Simulation summary

When Sr2ZnP2 (Pmmn) is calculated with r2SCAN+rVV10, the cell volume per atom is 24.9 Å³ per atom.

When TlAgS (P4/nmm) is calculated with DFT (r2SCAN), the ρ is 7.95 g cm⁻³, the energy relative to the most stable decomposition products is 23 meV/atom and the atomisation energy per atom is 2.91 eV per atom.

We ran r2SCAN+U on Lu2MnCrO7 (Imma) and found that its cell volume per atom is 10.8 Å³ per atom.

We ran r2SCAN+rVV10 on Cs3InBr6 (P21/c) and found that its magnetization M is 0.00 μB/atom.

We ran hybrid DFT (HSE06) on LaLuO3 (Cmcm) and found that its magnetization M is 0.00 μB/atom.

We ran DFT (r2SCAN) on FeCoSi (Imm2) and found that its heat of formation is -0.35 eV per atom.

When cubic double perovskite Sr2CoIrO6 is calculated with DFT (r2SCAN), the ρ is 7.20 g cm⁻³, the energy relative to the most stable decomposition products is 8 meV/atom, the atomisation energy per atom is 5.21 eV per atom and the density of states at the Fermi energy is 0.15 per eV per atom.

We ran DFT (r2SCAN) on Cr2TiO6 (P42/mnm) and found that its ρ is 4.69 g cm⁻³, its atomisation energy per atom is 5.70 eV per atom and its density of states at the Fermi energy is 0.271 per eV per atom.

We ran DFT-PBE on β-cristobalite-like CO2 and found that its cell volume per atom is 7.8 Å³ per atom. Experimentally, CO2 (Pa-3) has a volume of 14.82 Å³/atom (150 K, diffraction).

When NaBiMn2O6 (R3) is calculated with r2SCAN+U, the theoretical E_gap is 0.00 eV.

We ran DFT (r2SCAN) on Al4CO4 (Cmc21) and found that its cell volume per atom is 12.4 Å³ per atom. As measured, it has a volume of 12.46 Å³/atom (diffraction).

We ran r2SCAN+U on Sr3NiCoO5 (C2/c) and found that its cell volume per atom is 13.9 Å³ per atom.